Computed values

| Formula | Space group | System | Method | Remark | Result | experiment |
|---|---|---|---|---|---|---|
| MgZn$_{4}$Te$_{5}$ | I-4 | gap: own, wavelength: 1550, thickness: 500 | r2SCAN with independent particles and HSEsol's gap | - | polarization-dependent absorption edge shift 0.00 eV; absorption coefficient at 1550 nm 0.00 per μm; theoretical maximum solar cell efficiency for a film 500 nm thick 12.9 %; ε$_{∞}$ (IPA) 7.02 | - |
| Ni2GaS3 | Cc | - | r²SCAN | - | volume 18 Å³ per atom | - |
| Sr$_{3}$Ga$_{2}$As$_{4}$ | C2/c | - | r2SCAN+rVV10 | - | magnetization M 0.0 μB per atom | - |
| La$_{3}$Zn$_{3}$Ga$_{2}$ | Cmcm | - | r²SCAN | - | bandwidth of hyperbolic dispersion 0.00 eV; chroma 1; lightness L* 81; redness (a*) -1; CIE 1976 colour parameter b* 0.0; minimum principal-axis plasma energy ħω_p,min 2.25 eV | - |
| Gd2ICl5 | Pm | - | r²SCAN | - | bulk modulus B 15 GPa | - |
| K$_{2}$CrO$_{3}$ | C2/c | - | r2SCAN+U | - | elastic shear modulus 28 GPa; Young's modulus 73 GPa | - |
| Ag$_{2}$BeSiTe$_{4}$ | I-42m | temperature: 900, bands: hse06, carriers: holes, doping: 19 | derived from AMSET without the carriers' screening of phonons (r2SCAN's bands fitted to HSE06's, with spin-orbit coupling), and from the phonons' Boltzmann equation (r2SCAN) | - | ZT_max (p-type, T = 900 K, κ$_{ph}$ scaled from 300 K) 1.18 | - |
| orthorhombic perovskite samarium scandate | - | - | r²SCAN | 4f levels left out | calculated E$_{gap}$ 5.0 eV | SmScO3 (Pnma): band gap = 5.55 eV (film, ellipsometry) |